First-principles data

Task: estimate the r2SCAN result for V2FeRuSb2 in Pm.
Answer: formation enthalpy -0.21 eV per atom

Task: estimate the r2SCAN result for AgIn2 in I41/amd.
Answer: formation enthalpy -0.02 eV per atom

Task: estimate the r2SCAN+U result for CsRb2UBr6 in P21/c.
Answer: formation enthalpy -1.95 eV per atom

Task: estimate the r2SCAN+rVV10 result for Ir(SH)S in R3m.
Answer: formation enthalpy -0.35 eV per atom

Q: What does r2SCAN give for Ba2Au5Ga5 in Amm2?
A: The formation enthalpy is -0.57 eV per atom.

Q: What does r2SCAN give for Rh2PtZn3 in P-3m1?
A: The formation enthalpy is -0.54 eV per atom.

Q: What does r2SCAN give for YPtAl in P21/m?
A: The formation enthalpy is -1.22 eV per atom.

Task: estimate the r2SCAN result for BaPd2GaSn in P4/nmm.
Answer: formation enthalpy -0.72 eV per atom

Task: estimate the r2SCAN result for Y5Zn2Ga in I4/mcm.
Answer: formation enthalpy -0.38 eV per atom

Task: estimate the r2SCAN result for SrIn3Ga2 in Immm.
Answer: formation enthalpy -0.28 eV per atom

Q: What does r2SCAN give for ZrCo in Pnma?
A: The formation enthalpy is -0.20 eV per atom.
Experiment gives ZrCo (Pm-3m) a formation enthalpy of -71.6 kJ/mol (298 K, direct synthesis calorimetry).

Q: What does r2SCAN give for Cm2O2(SO4) in C2/c?
A: The formation enthalpy is -2.81 eV per atom.

Q: What does r2SCAN give for HfZr2Rh in Cmcm?
A: The formation enthalpy is -0.45 eV per atom.

Task: estimate the r2SCAN result for Cr12BP3 in P1.
Answer: formation enthalpy -0.19 eV per atom

Task: estimate the r2SCAN result for PdSi2P3 in Imm2.
Answer: formation enthalpy -0.31 eV per atom

Task: estimate the r2SCAN+U result for Li2Fe2TiO5 in P1.
Answer: formation enthalpy -2.26 eV per atom